Calculated properties

Lu5NSi3(0001) (P6_3/mcm) by r2SCAN meta-GGA => work function 2.87 eV
GeMgZn (P4/nmm) by r2SCAN+rVV10 => energy of formation -0.12 eV per atom
Sb3Ti4 (I-43d) by r2SCAN meta-GGA => elongation of the equilibrium shape 1, flatness of the equilibrium shape 1, mean surface energy of the equilibrium shape 1.14 J/m², formation energy of a 5 nm particle -0.364 eV per atom, sphericity of the equilibrium shape 0.98
Ti6Ge5 (Ibam) by r2SCAN, at 300 K with vibrations => volume at 300 K with vibrations by r2SCAN 16.03 Å³ per atom [measured: volume 16.00 Å³/atom (diffraction)]
FeLa3O6 (Cmc2_1) by r2SCAN meta-GGA => bulk modulus 123 GPa
Ba2O3Pt (Immm) by r2SCAN+rVV10 => volume 17.4 Å³ per atom
HfZr2O (C2/c), (11-1) surface by r2SCAN meta-GGA => work function 3.57 eV
Y2Ge (P-62m), (10-10) surface by the study of adsorption in BEEF-vdW (on RPBE's structures) => spread of the adsorption energy of O over BEEF-vdW's ensemble 0.48 eV
C2TaZr (R-3m) by r2SCAN meta-GGA => calculated band gap 0.00 eV
Ti2InN (P63/mmc), (10-10) surface by r2SCAN meta-GGA => adsorption energy of whole N2 in r2SCAN -0.76 eV
Cu4InMg(110) (F-43m) by DFT (PBEsol) => surface energy 1.47 J/m²
Mn3FeGa2 (Cm) by r2SCAN meta-GGA => bulk modulus 90 GPa